DFT results

According to r²SCAN, tetragonal V2Ru3Zn (space group P4/mmm, #123) (remark: without LO-TO splitting) has a highest optical phonon frequency at Γ of 322 cm⁻¹.
According to PET-OMat-S (machine-learned potential), tetragonal Fe5Al4Si (space group P4/mmm, #123) (ε_biax = +3% in the (110) plane) (remark: without LO-TO splitting) has a highest optical phonon frequency at Γ of 354 cm⁻¹.
According to GGA-PBEsol, tetragonal Zr2RuIn (space group P4/mmm, #123) (at p = 4 GPa) (remark: without LO-TO splitting) has a highest optical phonon frequency at Γ of 217 cm⁻¹.
At the GGA-PBEsol level, NaHf2N3 (space group P-3m1) (remark: without LO-TO splitting) shows a highest optical phonon frequency at Γ of 635 cm⁻¹.
At the MACE-MPA-0 (machine-learned potential) level, rhombohedral In2Al5As4Bi3 (space group R3m, #160) (remark: without LO-TO splitting) shows a highest optical phonon frequency at Γ of 340 cm⁻¹.
According to GGA-PBEsol, rhombohedral CsSbI6 (space group R-3m, #166) (remark: without LO-TO splitting) has a highest optical phonon frequency at Γ of 135 cm⁻¹.
At the HSE level, Cs3NaMoWO8 (space group P3m1) (remark: without LO-TO splitting) shows a highest optical phonon frequency at Γ of 961 cm⁻¹.
According to GGA-PBEsol, monoclinic Al2S3 (space group C2/m, #12) (remark: without LO-TO splitting) has a highest optical phonon frequency at Γ of 474 cm⁻¹.
At the GGA-PBEsol level, hexagonal CsGdO2 (space group P63/mmc, #194) (remark: without LO-TO splitting) shows a highest optical phonon frequency at Γ of 447 cm⁻¹.
According to HISS, tetragonal Zn3WN4 (space group I-42m, #121) (remark: without LO-TO splitting) has a highest optical phonon frequency at Γ of 950 cm⁻¹.
At the r²SCAN level, orthorhombic ordered Ga0.5Al0.5As0.5Sb0.5 (space group Pmc21, #26) (ε_biax = -0.5% in the (100) plane) (remark: without LO-TO splitting) shows a highest optical phonon frequency at Γ of 357 cm⁻¹.
According to r²SCAN, trigonal ordered Hg0.125Zn0.875S0.5Se0.5 (space group P3m1, #156) (remark: without LO-TO splitting) has a highest optical phonon frequency at Γ of 334 cm⁻¹.
At the BEEF-vdW level, orthorhombic Ag2HgSnS2Se2 (space group Fmm2, #42) (remark: without LO-TO splitting) shows a highest optical phonon frequency at Γ of 289 cm⁻¹.
Measurements on unstrained GaSe (hexagonal layered (beta), P63/mmc) find a highest zone-centre phonon of 306.4 cm⁻¹ (single crystal, Raman scattering). At the HSE06+D3 level, beta-GaSe (space group P63/mmc, #194) (ε_biax = +1% in the (10-10) plane) (remark: without LO-TO splitting) shows a highest optical phonon frequency at Γ of 309 cm⁻¹.
According to PET-OMAD-S (machine-learned potential), tetragonal Mo2RuAg (space group P4mm, #99) (remark: without LO-TO splitting) has a highest optical phonon frequency at Γ of 202 cm⁻¹.
According to PET-OMat-S (machine-learned potential), Pb2SiGe3 (space group Cm) (at 2 GPa) (remark: without LO-TO splitting) has a highest optical phonon frequency at Γ of 362 cm⁻¹.
According to r²SCAN, HfMn2O6 (space group P-31m) (remark: not the ground state; without LO-TO splitting) has a highest optical phonon frequency at Γ of 776 cm⁻¹.
According to PET-OMat-S (machine-learned potential), orthorhombic La2CuZn (space group Pmm2, #25) (remark: without LO-TO splitting) has a highest optical phonon frequency at Γ of 134 cm⁻¹.
At the PET-OMat-S (machine-learned potential) level, tetragonal SrAu2ZnGa (space group I-4m2, #119) (remark: without LO-TO splitting) shows a highest optical phonon frequency at Γ of 149 cm⁻¹.
At the MACE-MPA-0 (machine-learned potential) level, MgAg2TiS4 (space group I-4) (remark: without LO-TO splitting) shows a highest optical phonon frequency at Γ of 371 cm⁻¹.
At the GGA-PBEsol level, AgLi2LaP2 (space group P-3m1) (remark: without LO-TO splitting) shows a highest optical phonon frequency at Γ of 429 cm⁻¹.
According to MACE-MPA-0 (machine-learned potential), triclinic SrAg2SiSSe3 (space group P1, #1) (remark: without LO-TO splitting) has a highest optical phonon frequency at Γ of 445 cm⁻¹.
According to GGA-PBEsol, orthorhombic ordered Sn0.25Si0.75 (space group Pmmn, #59) (-2.25% biaxial strain in (010), no Poisson relaxation) (remark: without LO-TO splitting) has a highest optical phonon frequency at Γ of 511 cm⁻¹.
At the GGA-PBEsol level, Mg3ZnTe4 (space group R-3m) (remark: without LO-TO splitting) shows a highest optical phonon frequency at Γ of 274 cm⁻¹.